{"compound": "TaRhAu2", "space_group": "I-4m2, tetragonal", "method": "r²SCAN", "R at λ = 450 nm [%]": 52, "R at λ = 550 nm [%]": 55, "R at λ = 633 nm [%]": 52, "R at λ = 650 nm [%]": 51}
{"compound": "NaB(OH)4", "space_group": "P21/c", "method": "r2SCAN+rVV10", "ratio of bulk modulus to shear modulus": 2.79, "P-wave velocity V_P [km/s]": 4.88, "transverse acoustic velocity [km/s]": 2.40, "v_m [km/s]": 2.70, "Θ_D [K]": 395, "minimum phonon thermal conductivity [W/(m·K)]": 1.3}
{"compound": "BaCu(SeO3)2", "space_group": "C2/c", "method": "HSE", "theoretical lowest direct bandgap [eV]": 4.10}
{"compound": "SrPd11Si", "space_group": "C2/m", "method": "r²SCAN", "mean atomic volume [Å³ per atom]": 16.4}
{"compound": "MgCrB4", "space_group": "P6/mmm, hexagonal", "method": "r²SCAN", "remark": "metallic, and in good metals electrons carry most of the heat", "ratio of bulk modulus to shear modulus": 1.09, "P-wave velocity V_P [km/s]": 10.1, "transverse acoustic velocity [km/s]": 6.49, "v_m [km/s]": 7.13, "Θ_D [K]": 1031, "minimum phonon thermal conductivity [W/(m·K)]": 3.0}
{"compound": "AgTa4Se6S2", "space_group": "C2/m, monoclinic", "method": "r2SCAN+rVV10", "silver electric field gradient (V_zz) [×10²¹ V/m²]": -2.96, "Ag-site field-gradient asymmetry parameter": 0.01, "sulfur electric field gradient (V_zz) [×10²¹ V/m²]": -1.79, "S-site field-gradient asymmetry parameter": 0.22, "abs(C_Q) for S [MHz]": 3.00, "highest ν_NQR(S) [MHz]": 1.51}
{"compound": "K2SnAs2Se6", "space_group": "P-3, trigonal", "method": "r2SCAN+rVV10", "ab-plane effective electron mass [mₑ]": 0.42, "electron effective mass along c [mₑ]": 0.73}
{"compound": "Ba2Au2Sb", "space_group": "C2/m, monoclinic", "method": "r2SCAN+rVV10", "ω_p [eV]": 1.82, "rms Fermi velocity ⟨v_F²⟩^(1/2) [×10⁵ m/s]": 3.24, "electrical resistivity times electron MFP [×10⁻¹⁶ Ω m²]": 52.8, "minimum plasma frequency [eV]": 1.15, "largest principal plasma frequency [eV]": 2.14, "product of resistivity and electron mean free path along the most favourable axis [×10⁻¹⁶ Ω m²]": 38.0}
{"compound": "Rb2CdNp3O12", "space_group": "C2/c, monoclinic", "method": "r2SCAN shifted to the HSE06 gap", "refractive index n for 589 nm light polarised nearly normal to the b–c plane": 1.98, "refractive index at 3° from [001] at a wavelength of 589 nm": 2.04, "refractive index along the b axis at 589 nm": 2.05}
{"compound": "AgInGeSe4", "space_group": "I-4", "method": "r2SCAN+rVV10", "CBM effective mass [mₑ]": 0.16}
{"compound": "C10H13BiCl2O2", "space_group": "P-1, triclinic", "method": "r2SCAN+rVV10", "electron density-of-states effective mass [mₑ]": 6.9, "effective density of states in the conduction band at room temperature [cm⁻³]": 4.5e+20, "splitting between the lowest and second-lowest conduction bands [eV]": 0.15, "m_h* [mₑ]": 4.3, "density of states effective mass of holes [mₑ]": 4.7, "N_V (300 K) [cm⁻³]": 2.5e+20}
{"compound": "Nb3Au2", "space_group": "I4/mmm, tetragonal", "method": "r²SCAN", "bare intraband plasma frequency ħω_p [eV]": 5.85, "smallest eigenvalue of the unscreened plasma frequency tensor [eV]": 4.19, "ħω of the lowest plasmon [eV]": 13.54, "plasmonic figure of merit −ε′/ε″ at 633 nm": 0.40, "α_s (opaque sample) [%]": 34, "light transmittance τ_v of a 10 nm layer [%]": 19}
{"compound": "RhPt", "space_group": "R-3m, rhombohedral", "method": "r²SCAN", "ω_p [eV]": 8.63, "rms Fermi velocity ⟨v_F²⟩^(1/2) [×10⁵ m/s]": 5.04, "electrical resistivity times electron MFP [×10⁻¹⁶ Ω m²]": 3.64, "minimum plasma frequency [eV]": 8.51, "largest principal plasma frequency [eV]": 8.87, "product of resistivity and electron mean free path along the most favourable axis [×10⁻¹⁶ Ω m²]": 3.64}
{"compound": "chalcopyrite zinc silicon phosphide", "method": "r²SCAN", "bulk modulus [GPa]": 94, "experiment": "bulk modulus 97.5 GPa (powder)"}
{"compound": "Ag2BeSiSe4", "space_group": "I-4, tetragonal", "method": "r²SCAN", "beryllium electric field gradient (V_zz) [×10²¹ V/m²]": 0.00, "silicon electric field gradient (V_zz) [×10²¹ V/m²]": -0.039, "Si-site field-gradient asymmetry parameter": 0.00, "selenium electric field gradient (V_zz) [×10²¹ V/m²]": 24.6, "Se-site field-gradient asymmetry parameter": 0.35}
{"compound": "CmFeC2", "space_group": "Amm2, orthorhombic", "method": "r²SCAN", "formation energy [eV/atom]": -0.15}